Formula, Symmetry, Case, lab value, Functional, Result
cubic LaAlO3, Pm-3m, -3% uniaxial strain along [111], unstrained LaAlO3 (Pm-3m): volume = 11.11 Å³/atom (diffraction), PBE, volume 10.9 Å³ per atom
Sn₄Ge₄SeTe₇, #8, -, -, r²SCAN, hole effective mass (harmonic mean over directions) 0.146 m₀